| Compound | Symmetry | System | Functional | Remark | Calculated smallest direct gap [eV] | measured |
|---|---|---|---|---|---|---|
| orthorhombic W₃MoSe₈ | Pmm2, No. 25 | ε_[100] = +0.8%, uniaxial | HSE06@PBE | - | 1.567 | - |
| PbTiO2Te | P4mm | - | GW (G0W0 from PBE) | - | 1.641 | - |
| hexagonal AlN | P6̄m2, No. 187 | - | DFT-HSE06 | - | 2.710 | AlN (F-43m): smallest direct gap = 5.93 eV (film, spectroscopic ellipsometry) |
| MgZnO2 | P3m1 | - | DFT (LDA) | - | 1.323 | MgZnO2 (alloy, P63mc): band gap = 4.5 eV (film) |
| trigonal Ga₂TeSe | P3m1, No. 156 | (0001) plane strained biaxially by -0.8% | GW (G0W0 from PBE) | - | 1.147 | GaTe0.5Se0.5 (alloy, monoclinic, C2/m): band gap = 1.8 eV (nanostructure, photoluminescence) |
| rock-salt CsCl | Fm-3m | +2% uniaxial strain along [110] | revPBE+D3 | - | 4.974 | unstrained CsCl (Pm-3m): band gap = 8.3 eV |
| orthorhombic Zn₃HgSTe₃ | Pmm2, No. 25 | - | B3LYP | - | 1.742 | - |
| tetragonal TlAlSe₂ | I4/mcm, No. 140 | (100) plane strained biaxially by +2.25% | DFT-PBEsol | - | 0.462 | - |
| orthorhombic MgCu₂SiSe₄ | Pmn2₁, No. 31 | ε_[100] = -3%, uniaxial | revTPSS | - | 1.088 | - |
| tetragonal Cd₃Ga₂O₅Cl₂ | I4/mmm, No. 139 | - | r2SCAN+D3(BJ) | doubtful: the gap is so narrow that the bands may be crossed or inverted | 1.049 | - |
| tetragonal Sc₅GaN₆ | P4/mmm, No. 123 | - | PBE0 | - | 1.803 | - |
| trigonal SnSi₇C₈ | P3m1, No. 156 | ε_[112̄0] = -1.5%, uniaxial | HSE06@PBE | - | 3.113 | - |
| tetragonal TlGaF₄ | I4̄m2, No. 119 | - | HSE06@PBE | - | 6.104 | - |
| trigonal InScN₂ | P3m1, No. 156 | - | GW (G0W0 from PBE) | - | 2.121 | - |
| tetragonal HfZr₂TiO₈ | I4̄2m, No. 121 | ε_[001] = +1.6%, uniaxial | DFT-PBE | - | 3.606 | - |
| β-quartz GeO2 | P6222 | - | DFT-r2SCAN | - | 3.821 | GeO2 (rutile, P42/mnm): band gap = 4.68 eV (10 K, optical absorption) |